Computed values

crystal; symmetry; case; method; remark; energy of formation [eV/atom]; expt.
Sn₂La₃Ca; P3̄m1; -; PET-MAD-S 1.6 (machine-learned potential); -; -0.71; -
Sn₃In₃Au₂Ni₂; P3m1; -; DFT (PBE); doubtful: it includes the strain energy of another functional's geometry; -0.16; -
PtMoS₃Se; Pm; two-dimensional crystal, 1-layer-thick film; rVV10; -; -0.35; -
Sn₃ZrSr₄O₁₂; P4/m; -; DFT (PBE); -; -2.47; -
wurtzite GaP; P6₃mc; -; rSCAN; doubtful: it includes the strain energy of another functional's geometry; -0.50; GaP (F-43m): formation enthalpy = -100 kJ/mol (298 K, thermochemical tables)
Co₂MnMoP₂; Pmn2₁; -; DFT (r2SCAN); doubtful: it includes the strain energy of another functional's geometry; -0.60; -
ordered In₀.₄Al₀.₆As₀.₄P₀.₆; Cm; -; PBE+D3; doubtful: it includes the strain energy of another functional's geometry; -0.43; -
Cd₂Ca₂SbAsI₂; Fmm2; -; DFT (PBE); -; -0.73; -
Ru₇Co₂Rh₃; P6̄2m; -; DFT (PBE); doubtful: it includes the strain energy of another functional's geometry; 0.08; -
BiSb₃I₁₂; R3; -; PET-OMat-S+D3(BJ) (machine-learned potential); -; -0.70; -
Ga2Al2SiO8; C2/m; -; MACE-MPA-0+D3(BJ) (machine-learned potential); -; -2.68; -
ordered Ba₀.₅Ca₀.₅Hf₀.₂₅Ti₀.₇₅O₃; P4̄; -; DFT (r2SCAN); doubtful: it includes the strain energy of another functional's geometry; -3.44; -
Cs₂SiCl₆; Fm3̄m; -; SevenNet-l3i5 (machine-learned potential); -; -1.57; -
Al₅InN₆; Pm; -; PET-MAD-S 1.6 (machine-learned potential); -; -1.33; -
Al2SnO5; Cmcm; -; DFT (PBEsol); -; -2.55; -
NiPdGeSi; P2₁/m; -; DFT (PBEsol); -; -0.51; -